DFT results

In experiments on WMoS2Se2 (alloy, P63/mmc), the optical gap is 1.74 eV (nanostructure, UV-Vis absorbance). We ran HSE06@PBE on WMoS2Se2 [Cm, #8] and found that its calculated band gap is 1.2 eV.

We ran HSE06@PBE on an AlBN2(11-20) slab [P3m1, #156] (slab thickness = 7.2 Å) and found that its calculated band gap is 3.6 eV.

When a SnSi2Ge3(100) slab [I-4m2, #119] (4.0 Å thick hydrogen-passivated film) is calculated with DFT (PBEsol), the calculated band gap is 1.4 eV.

We ran DFT-LDA on a Pt3S2Se4(010) slab [C2/m, #12] (slab thickness = 16.7 Å) and found that its calculated band gap is 0.0 eV.

We ran HSE06@PBE on a two-dimensional (2D) nanosheet of InGaS2 [P-3m1, #164] (N = 3 layers) and found that its calculated band gap is 2.1 eV.

When a two-dimensional (2D) nanosheet of Ti2STe2Se is calculated with HSEsol, the calculated band gap is 0.0 eV.

When thallium tetrafluoroaluminate [P4/mmm, #123] is calculated with DFT (PBE), the calculated band gap is 4.2 eV.

When a RbLi2H3(11-20) slab [P-3m1, #164] (slab thickness = 6.7 Å) is calculated with HSE06 hybrid DFT (remark: doubtful: the cells may differ in a second way, such as a distortion that only some of them made, so their differences needn't come from the stated change), the calculated band gap is 3.2 eV.

We ran DFT (PBEsol) on SnSi2O6 [C2, #5] and found that its calculated band gap is 3.3 eV.

We ran HSE06@PBE on Hf2PS2Cl [Pm] and found that its calculated band gap is 0.9 eV.

When ZnCd2Hg3S3Te3 [Cm, #8] is calculated with r2SCAN meta-GGA, the calculated band gap is 0.0 eV.

We ran WC on HfSnO4 [I4_1/amd, #141] and found that its calculated band gap is 2.4 eV.

When a (0001) film of Al2O3 (about 9 Å thick) is calculated with HSE06@PBE, the calculated band gap is 6.5 eV.

We ran rSCAN on B2 TiZn and found that its calculated band gap is 0.0 eV.

We ran MS2 on an Au3Bi(100) slab [Pmmn, #59] (slab thickness = 11.6 Å) and found that its calculated band gap is 0.0 eV.

When the (11-20) surface of GaAlNAs [R3m] (7.1 Å film) is calculated with DFT (PBEsol), the calculated band gap is 0.7 eV.

When a HfZrS4(010) slab [P2_1/m, #11] (slab thickness = 7.5 Å) is calculated with HSE06 hybrid DFT, the calculated band gap is 1.9 eV.

When the (0001) surface of beta-Ge3N4 [P63/m] (4.6 Å film) is calculated with PBE0@PBE, the calculated band gap is 2.2 eV.

We ran PBE0@PBE on Sb4SeTe5 [Cm, #8] (remark: doubtful: the step to a band edge, which was taken from another method's bands, may not hold here) and found that its calculated band gap is 0.3 eV.

We ran HSE06 hybrid DFT on Hg3S2Se [Cm, #8] and found that its calculated band gap is 0.2 eV.

When potassium hexaiodorhenate(IV) [Fm-3m, #225] is calculated with HSE06 hybrid DFT, the calculated band gap is 2.0 eV.

When a (101) film of Th2Al (about 9 Å thick, with Au for the outermost Al) is calculated with r2SCAN meta-GGA, the calculated band gap is 0.0 eV.

In experiments on bulk ZnO (zinc blende, F-43m), the band gap is 3.27 eV. We ran PBE0@PBE on the (110) surface of ZnO [F-43m] (8.2 Å film) and found that its calculated band gap is 3.6 eV.

We ran HSE03 on RbAgTiO3 [C2/c] and found that its calculated band gap is 3.1 eV.